First-principles data

monoclinic CaY$_{3}$Zr$_{2}$N$_{6}$ (C2/m, No. 12) by DFT (r2SCAN) → cell length a 14.67 Å, b lattice parameter 3.371 Å, unit cell dimension c 6.782 Å
Heusler HfNi$_{2}$Al, Ti$_{\mathrm{Hf}}$, 1 in every 8 substituted by DFT (r2SCAN) → cell length a 6.019 Å, mean distance between the dopant and its 8 nearest neighbours 2.522 Å, change in cell volume per atom -1.144 %
orthorhombic MgCu$_{2}$SiSe$_{4}$ (Pmn2$_{1}$, No. 31), W$_{\mathrm{Si}}$, 12.5% W doping by hybrid DFT (HSE06) → cell length a 8.004 Å, b lattice parameter 6.848 Å, unit cell dimension c 6.553 Å, mean distance between the dopant and its 4 nearest neighbours 2.422 Å, change in cell volume per atom 0.659 %
tetragonal La$_{4}$Pt (I4/m, No. 87) by DFT (r2SCAN) → cell length a 9.334 Å, unit cell dimension c 3.786 Å
rhombohedral ordered Sc$_{0.4}$Ga$_{0.2}$Al$_{0.4}$N (R$\bar{3}$m, No. 166) by DFT (r2SCAN) → cell length a 3.031 Å, unit cell dimension c 36.72 Å
Ti5Te4 (I4/m), Cr substituting for Ti (12-fold site), 1 in 15 by DFT (r2SCAN) → cell length a 10.12 Å, unit cell dimension c 3.801 Å, mean distance between the dopant and its 12 nearest neighbours 2.847 Å, change in cell volume per atom -0.351 %
orthorhombic Ca$_{2}$TeF$_{2}$ (Fmmm, No. 69) by DFT (r2SCAN) → cell length a 5.603 Å, b lattice parameter 5.606 Å, unit cell dimension c 12.48 Å, density 4.165 g/cm3, mean nearest-neighbor separation 2.553 Å, average bond length from Te to its 20 closest atoms 3.615 Å
triclinic Na$_{2}$SVO$_{4}$F$_{3}$ (P$\bar{1}$, No. 2) by DFT (r2SCAN) → cell length a 6.363 Å, b lattice parameter 6.412 Å, unit cell dimension c 7.344 Å
Ag6GeSO8 (I41/amd) by DFT (r2SCAN) → cell length a 6.981 Å, unit cell dimension c 18.30 Å; vs lab value: a = 7.149, c = 18.063 Å (diffraction)
tetragonal Au$_{2}$Cu (I4/mmm, No. 139) by DFT (r2SCAN) (remark: doubtful: the k-mesh, or the interpolation on it, may be too coarse) → cell length a 2.914 Å, unit cell dimension c 10.98 Å
trigonal HfTiGaC (P$\bar{3}$m1, No. 164), Ge$_{\mathrm{C}}$ (next to 6 Ti), 1 in every 8 substituted by DFT (r2SCAN) → cell length a 3.239 Å, unit cell dimension c 13.64 Å, mean distance between the dopant and its 6 nearest neighbours 2.387 Å, change in cell volume per atom 3.584 %
monoclinic ordered Mg$_{0.2}$Cd$_{0.4}$Zn$_{0.4}$S (Cm, No. 8) by hybrid DFT (HSE06) → cell length a 13.28 Å, b lattice parameter 3.985 Å, unit cell dimension c 9.795 Å, density 3.974 g/cm3, mean nearest-neighbor separation 2.399 Å, β (conventional cell) 119.5 degrees